Simulation summary

Hf2TiCN2(010) surface (Imm2), 4.5 Å thin film | LDA (remark: doubtful: it includes the strain energy of another functional's geometry) | specific surface energy: 2.14 J/m2
chalcopyrite copper indium diselenide (I-42d) | MACE-MPA-0 (machine-learned potential) | cell volume per atom: 25.4 A^3/atom [expt.: volume 24.30 Å³/atom (293 K, diffraction)]
Cu2STe (P4mm) | optB86b-vdW | DOS within ~0.2 eV of EF: 0.593 states/eV per atom | mean magnitude of the group velocity on the Fermi surface: 4.540 10⁵ m/s
TiP-type zirconium monoarsenide(11-20) surface (P63/mmc), 9.5 Å thin film | LDA (remark: doubtful: it includes the strain energy of another functional's geometry) | specific surface energy: 1.76 J/m2
TaNb3 (Fm-3m), neutral Ta vacancy, in the tantalum-rich limit, using a cell of 32 atoms | PET-OMat-S (machine-learned potential) | energy of formation: 2.40 eV
GaAlP2 (P1), neutral P vacancy (site 2 of 4), 32-atom supercell, elemental reference states | PBEsol | energy of formation: 3.75 eV
Cu3TaSeS3 (R3m) | LDA | calculated bandgap energy: 1.75 eV
YAgSe2(11-20) surface (P3m1), 8.3 Å thin film | LDA | conduction band minimum below the vacuum level: 3.73 eV
InGaSe2 (R3m) | HSE03 | calculated minimum direct band gap: 0.823 eV
MgZnSSe(11-20) surface (P3m1), 8.1 Å thin film | LDA | conduction band minimum below the vacuum level: 3.97 eV
In2Ga3Al3N8 (Pm), neutral In vacancy (site 1 of 2), 32-atom supercell, elemental reference states | PET-OMat-S (machine-learned potential) | energy of formation: 5.23 eV
GaBAs2 (R3m), neutral As-on-Ga antisite defect, 28-atom supercell, elemental reference states | PET-OMAD-S (machine-learned potential) | energy of formation: 1.54 eV
CsHClF(010) surface (Ima2), 3.4 Å thin film | LDA (remark: doubtful: it includes the strain energy of another functional's geometry) | specific surface energy: 0.21 J/m2
Mn3FeCo4B4 (Amm2) | PBEsol | calculated density: 8.109 g cm⁻³ | mean nearest-neighbour distance: 2.103 Å | unit cell dimension a: 4.115 Å | b lattice parameter: 7.154 Å | c-axis length: 6.951 Å | mean nearest-neighbour (NN) distance of iron for a coordination number of 15: 2.448 Å
BiSbTe3 (P21/m), two-dimensional (2D) nanosheet, 1 monolayer | PBEsol | calculated bandgap energy: 0.81 eV
rock-salt zinc oxide(001) surface (Fm-3m), 4.3 Å thin film | PW91 | calculated bandgap energy: 0.89 eV [expt.: bulk ZnO (P63mc): band gap 3.37 eV (powder, 10 K, photoluminescence)]